We ran PBEsol on Cu2GaBSe4 (space group I-4) and found that its cell volume per atom is 18.9 Å³ per atom.
When the cobalt nickel silicide CoNi₂Si₆ (space group I4/mmm) is calculated with PET-OMat-S (machine-learned potential), the cell volume per atom is 13.0 Å³ per atom.
When magnesium metasilicate (space group C2/m) is calculated with PBEsol, the cell volume per atom is 10.0 Å³ per atom. Experiment gives MgSiO3 (Pbca) a volume of 10.41 Å³/atom (diffraction).
We ran PBEsol on InCo (space group Pm-3m) and found that its cell volume per atom is 14.5 Å³ per atom.